When CoNi2OsRh2IrPt3 in No. 99 is calculated with r²SCAN (remark: the magnetic order is undecided), the magnetic polarization J is 0.00 T, the absolute DOS spin polarization at EF is 0.00 % and the magnetic energy difference ΔE = E_other − EFM (lowest-energy other order) is -1.4 meV per magnetic atom. When SrMg4Ge3 in P4/mmm (elements: metals) is calculated with r²SCAN, the lowest antisite pair formation energy is 2.78 eV. We ran r²SCAN on LuAsO3 in No. 62 and found that its theoretical density is 7.51 g/cm³, its energy relative to competing phases is 77 meV/atom and its cohesive energy is 5.70 eV/atom. We ran r2SCAN+rVV10 on the (001) surface plane of niobium thallium telluride (Nb5Tl2Te2) in No. 123 and found that its surface energy γ is 0.31 J/m². We ran r²SCAN on the (110) surface plane of iron aluminum silicide (FeAlSi) in No. 107 and found that its DFT-r2SCAN adsorption energy of atomic hydrogen is -0.15 eV, its DFT-r2SCAN adsorption energy of atomic nitrogen is -0.22 eV and its difference in adsorption energies (H minus N) at the r²SCAN level is 0.07 eV. We ran r2SCAN+rVV10 on GeAs2O7 in No. 34 and found that its electron effective mass for density of states calculations is 0.41 m_0, its hole density-of-states effective mass is 13.87 m_0, its minimum CB to CB+1 separation ΔE_min around the CBM is 1.59 eV, its smallest principal value of the conduction-band effective mass tensor is 0.39 m_0, its heaviest principal electron mass is 0.46 m_0 and its absolute CBM offset between spin channels is 0.00 eV. When yttrium silicide (Y5Si4) in No. 62 is calculated with r²SCAN, the shear modulus of elasticity is 45 GPa and the Young's modulus (Y) is 114 GPa. When PtGaSi in F-43m is calculated with r²SCAN, the magnetic moment is 0.00 μB/atom. When yttrium silver indium oxide (Y8AgIn7O24) in No. 2 is calculated with r2SCANh, the ΔEf is -2.70 eV/atom. When Zn26CrO27 in Fm-3m is calculated with r2SCANh, the ΔEf is -1.57 eV/atom. When Sr4SiTeSe in No. 62 is calculated with r2SCAN+rVV10, the theoretical density is 4.03 g/cm³, the energy relative to competing phases is 114 meV/atom and the cohesive energy is 3.90 eV/atom. When strontium palladium gold fluoride (Sr7Pd8AuF48) in No. 2 is calculated with HSE (remark: the magnetic order is undecided), the magnetic moment is 0.02 μB/atom. When platinum tin germanide (PtSnGe) in No. 216 is calculated with r²SCAN, the ΔEf is -0.32 eV/atom. We ran r²SCAN on Fe2P in R-3m and found that its atomic volume is 12.8 Å³ per atom. Experiment gives Fe2P (P-62m) a volume of 11.46 Å³/atom (295 K, diffraction). When La15Pt44B16 in P4/mmm is calculated with r²SCAN, the atomic volume is 16.8 Å³ per atom. We ran r2SCAN+rVV10 on the (110) surface plane of zinc indium tin antimonide (ZnIn2SnSb4) in No. 121 and found that its surface energy γ is 0.60 J/m².